{"compound": "U2BC", "space_group": "P21/m", "system": "nonmagnetic calculation", "method": "DFT (r2SCAN)", "formation energy per atom [eV/atom]": -0.17}
{"compound": "LiFe(PO4)(OH)", "space_group": "P-1", "method": "r2SCAN+rVV10", "formation energy per atom [eV/atom]": -2.10}
{"compound": "Ti4VOs2Cu", "space_group": "P4/mmm", "method": "DFT (r2SCAN)", "formation energy per atom [eV/atom]": -0.46}
{"compound": "NiHf2N2", "space_group": "I4/mmm", "method": "DFT-PBE", "formation energy per atom [eV/atom]": -1.37}
{"compound": "NiMn2F6", "space_group": "P42/mnm", "method": "r2SCAN+U", "formation energy per atom [eV/atom]": -2.74}
{"compound": "Ba2Be2Al2O7", "space_group": "R-3m", "method": "DFT-PBE", "formation energy per atom [eV/atom]": -2.83}
{"compound": "SrCu2Ga", "space_group": "R-3m", "method": "DFT-PBE", "formation energy per atom [eV/atom]": -0.26}
{"compound": "Ti5Ga3", "space_group": "P63/mcm", "method": "DFT (r2SCAN)", "formation energy per atom [eV/atom]": -0.48}
{"compound": "Rb3CrO4", "space_group": "I-42m", "method": "DFT-PBE", "formation energy per atom [eV/atom]": -1.79}
{"compound": "LaCuO3", "space_group": "Pm-3m", "method": "DFT-PBE", "formation energy per atom [eV/atom]": -1.95}
{"compound": "LiAuCl2", "space_group": "R-3m", "method": "DFT (r2SCAN)", "formation energy per atom [eV/atom]": -1.18}
{"compound": "BaCdSi", "space_group": "P-6m2", "method": "DFT-PBEsol", "formation energy per atom [eV/atom]": -0.36}
{"compound": "NH4Se2Cl3", "space_group": "P-1", "method": "r2SCAN+D4", "formation energy per atom [eV/atom]": -0.51}
{"compound": "Fe3Sc3Ga2Se12", "space_group": "P63", "method": "DFT (r2SCAN)", "formation energy per atom [eV/atom]": -0.98}
{"compound": "Cs2ZrF6", "space_group": "P-3m1", "method": "r2SCAN+rVV10", "formation energy per atom [eV/atom]": -3.74}
{"compound": "LiFeH3", "space_group": "Pm-3m", "method": "DFT (r2SCAN)", "formation energy per atom [eV/atom]": -0.09}
{"compound": "CH3I", "space_group": "Pnma", "method": "r2SCAN+D4", "formation energy per atom [eV/atom]": -0.11}
{"compound": "TaCo3B2", "space_group": "R-3m", "method": "DFT-PBE", "formation energy per atom [eV/atom]": -0.50}
{"compound": "Cd3GaSb3", "space_group": "P21/c", "method": "r2SCAN+rVV10", "formation energy per atom [eV/atom]": -0.05}
{"compound": "LiTl2O2F3", "space_group": "P-3m1", "method": "DFT (r2SCAN)", "formation energy per atom [eV/atom]": -1.55}
{"compound": "Rb2NiPtCl6", "space_group": "Fm-3m", "method": "r2SCAN+rVV10", "formation energy per atom [eV/atom]": -1.39}
{"compound": "SrZnGa", "space_group": "P-6m2", "method": "DFT (r2SCAN)", "formation energy per atom [eV/atom]": -0.41}
{"compound": "CuFeF4", "space_group": "Pc", "method": "r2SCAN+U", "formation energy per atom [eV/atom]": -2.17}
{"compound": "AuSeF7", "space_group": "P1", "method": "r2SCAN+D4", "formation energy per atom [eV/atom]": -1.51}
{"compound": "KBaBiF6", "space_group": "P3", "method": "hybrid DFT (HSE06)", "formation energy per atom [eV/atom]": -3.10}
{"compound": "Bi2ScO4Cl", "space_group": "P4/mmm", "system": "nonmagnetic calculation", "method": "DFT (r2SCAN)", "formation energy per atom [eV/atom]": -2.13}
{"compound": "NaAgPb2F6", "space_group": "R3", "method": "DFT (r2SCAN)", "formation energy per atom [eV/atom]": -2.33}
{"compound": "K2V4O9", "space_group": "I-4", "method": "r2SCAN+U", "formation energy per atom [eV/atom]": -2.43}
{"compound": "urea (CH4ON2)", "experiment": "formation enthalpy -333.4 kJ/mol, or -0.4319 eV/atom (298.15 K, oxygen-bomb combustion calorimetry)", "method": "DFT-PBE", "formation energy per atom [eV/atom]": -0.52}
{"compound": "CdSeO3", "space_group": "P213", "experiment": "CdSeO3 (phase not stated): formation enthalpy -137.5 kcal/mol (298 K)", "method": "DFT (r2SCAN)", "formation energy per atom [eV/atom]": -1.09}
{"compound": "VMnB2", "space_group": "Cc", "method": "DFT (r2SCAN)", "formation energy per atom [eV/atom]": -0.63}
{"compound": "TiFe2Co5", "space_group": "P4/mmm", "method": "DFT (r2SCAN)", "formation energy per atom [eV/atom]": -0.17}